Calculated properties

Task: estimate the DFT (r2SCAN) result for the strontium dysprosium manganese silicide SrDy3Mn4Si4 (P4mm, no. 99).
Answer: ΔEf -0.58 eV atom⁻¹

Q: What does r²SCAN+U give for the indium vanadium oxide InV3O8 (P1, no. 1)?
A: The ΔEf is -2.25 eV atom⁻¹.

Task: estimate the DFT (r2SCAN) result for the W-Al compound W5Al (Cmmm, no. 65).
Answer: ΔEf 0.04 eV atom⁻¹

Q: What does DFT (r2SCAN) give for the Hf-Ir-Zn compound HfIr2Zn (Fm-3m, no. 225)?
A: The ΔEf is -0.80 eV atom⁻¹.

Q: What does DFT (r2SCAN) give for the barium lanthanum oxide Ba4LaO5 (I4, no. 79)?
A: The ΔEf is -2.84 eV atom⁻¹.

Q: What does DFT (r2SCAN) give for YFe5B2 (Immm)?
A: The ΔEf is -0.22 eV atom⁻¹.

Q: What does r²SCAN+rVV10 give for CeCd(PO4)2 (I-4m2)?
A: The ΔEf is -2.69 eV atom⁻¹.

Task: estimate the DFT (r2SCAN) result for the Mn-Au compound Mn3Au5 (C2/m, no. 12).
Answer: ΔEf -0.26 eV atom⁻¹

Q: What does DFT (r2SCAN) give for the vanadium sulfide V5S4 (I4/m, no. 87)?
A: The ΔEf is -1.08 eV atom⁻¹.

Q: What does DFT (r2SCAN) give for alpha-MnMoO4 (C2/m, no. 12)?
A: The ΔEf is -2.14 eV atom⁻¹.
Experiment gives it a formation enthalpy of -284.8 kcal/mol (298 K, solution calorimetry).

Task: estimate the DFT (r2SCAN) result for the yttrium copper silicide YCuSi2 (Cmcm, no. 63).
Answer: ΔEf -0.63 eV atom⁻¹

Task: estimate the hybrid DFT (HSE06) result for orthorhombic Ca2Si.
Answer: ΔEf -0.48 eV atom⁻¹
When it is measured, the formation enthalpy is -168 kJ/mol (powder, 298 K, Knudsen effusion mass spectrometry and microbalance).

Task: estimate the r²SCANh result for BaCu2GeSe4 (P3_121, no. 152).
Answer: ΔEf -0.90 eV atom⁻¹

Q: What does DFT (r2SCAN) give for the zirconium tungsten nitride Zr3W3N (Fd-3m, no. 227)?
A: The ΔEf is -0.59 eV atom⁻¹.

Task: estimate the r²SCAN+rVV10 result for the Y-In-Bi compound Y10In3Bi3 (P-62m, no. 189).
Answer: ΔEf -0.75 eV atom⁻¹

Task: estimate the optB86b-vdW result for PbFCl-type CaHBr.
Answer: ΔEf -1.44 eV atom⁻¹

Task: estimate the DFT (r2SCAN) result for the hafnium titanium carbide Hf2TiC3 (P-3m1, no. 164).
Answer: ΔEf -1.01 eV atom⁻¹

Task: estimate the r²SCAN+D4 result for the niobium telluride NbTe5 (Cmcm, no. 63).
Answer: ΔEf -0.26 eV atom⁻¹

Task: estimate the r²SCAN0 result for Zn(IO3)2·H2O (P2_1/c, no. 14).
Answer: ΔEf -0.66 eV atom⁻¹

Task: estimate the DFT (r2SCAN) result for Zn2SiTe4 (I-42m, no. 121).
Answer: ΔEf -0.35 eV atom⁻¹

Q: What does DFT (r2SCAN) give for the nickel ruthenium silicide Ni3RuSi2 (P2_1/m, no. 11)?
A: The ΔEf is -0.52 eV atom⁻¹.

Q: What does DFT (r2SCAN) give for Hf7B6CN2 (Cmmm, no. 65)?
A: The ΔEf is -1.20 eV atom⁻¹.

Q: What does DFT (r2SCAN) give for the praseodymium aluminum germanide PrAlGe (I4_1md, no. 109)?
A: The ΔEf is -0.78 eV atom⁻¹.

Task: estimate the r²SCAN+rVV10 result for the indium tin selenide In4SnSe4 (Pa-3, no. 205).
Answer: ΔEf -0.60 eV atom⁻¹

Q: What does DFT (r2SCAN) give for Si3C (P-4m2, no. 115)?
A: The ΔEf is 0.26 eV atom⁻¹.

Task: estimate the DFT (r2SCAN) result for Zn2GeS4 (I-42m, no. 121).
Answer: ΔEf -0.73 eV atom⁻¹

Q: What does DFT (r2SCAN) give for Zr3N4 (Pnma)?
A: The ΔEf is -1.74 eV atom⁻¹.

Q: What does r²SCAN+U give for 1T-MnO2?
A: The ΔEf is -1.78 eV atom⁻¹.
When MnO2 (pyrolusite, P42/mnm) is measured, the formation enthalpy is -520.03 kJ/mol, or -1.7966 eV/atom (298 K).

Q: What does DFT (r2SCAN) give for rhombohedral Zn2GeO4?
A: The ΔEf is -1.75 eV atom⁻¹.

Q: What does r²SCAN+rVV10 give for Y2O2Se (I4/mmm)?
A: The ΔEf is -3.42 eV atom⁻¹.

Q: What does r²SCAN+U give for the sodium copper iron oxide Na3Cu2FeO6 (C2/m, no. 12)?
A: The ΔEf is -1.30 eV atom⁻¹.

Q: What does DFT (r2SCAN) give for Ag2SiS3 (P2_1/c, no. 14)?
A: The ΔEf is -0.47 eV atom⁻¹.